Calculated properties

DFT (LDA) gives manganese cobalt antimonide (MnCoSb$_{6}$) (#12) a magnetic moment per atom of 0.25 Bohr magnetons per atom.
rev-vdW-DF2 predicts that GeSi$_{3}$O$_{8}$ (#5) (under biaxial strain of +1% in the (001) plane) has a hole effective mass (harmonic mean over directions) of 2.226 mₑ.
DFT (r2SCAN) gives RuIn2 (Fddd) a Debye temperature derived from elastic moduli of 294.1 K.
DFT-PBEsol predicts that lithium iodide (#225) (under biaxial strain of -1% in the (001) plane) has a frequency of the lowest Γ-point optical mode (negative values denote imaginary frequencies) of 145.7 cm⁻¹, a one-third of the trace of the high-frequency dielectric tensor of 4.390, a long-wavelength index of refraction (isotropic average) of 2.095 and an extraordinary minus ordinary refractive index of 0.005. As measured, unstrained LiI (Fm-3m) has an electronic permittivity of 3.8 and a refractive index of 1.96 (298 K, Eu-activated).
rev-vdW-DF2 gives AlBN$_{2}$ (#8) (external pressure of 4 GPa) a calculated bandgap of 1.83 eV.
r2SCAN+rVV10 predicts that Cd2SnMgO4 (Pmm2) has a calculated bandgap of 1.08 eV.
DFT-PBE gives zirconium titanate (#12) (+2.4% strain along [010], no Poisson relaxation) a calculated E$_{g}$ (direct) of 3.330 eV. Measurements on unstrained ZrTiO4 (alloy, Pbcn) find a band gap of 3.65 eV (diffuse reflectance at room temperature).
SevenNet-l3i5 (machine-learned potential) predicts that PbSi$_{2}$CGe$_{2}$ (#44) has an E$_{form}$ of 0.30 eV/atom.
DFT-PBE gives hexagonal InGaO3 (P63/mmc) (-1% biaxial strain in the (0001) plane) an electron effective mass of 0.20 mₑ.
DFT-PBEsol predicts that FeB-type TiSi (Pnma) (-0.5% uniaxial strain along [010]) has a maximum distance from Si to its first-shell neighbors of 2.746 Å and an average strain perpendicular to the loading direction of 0.149 %.
DFT (LDA) gives tungsten molybdenum telluride (WMoTe$_{4}$) (#8) (external pressure of 2 GPa) a mean atomic volume of 23.6 A^3/atom.
DFT (r2SCAN) gives MgSnGe$_{2}$N$_{4}$ (#8) a hole effective mass (harmonic mean over directions) of 0.861 mₑ.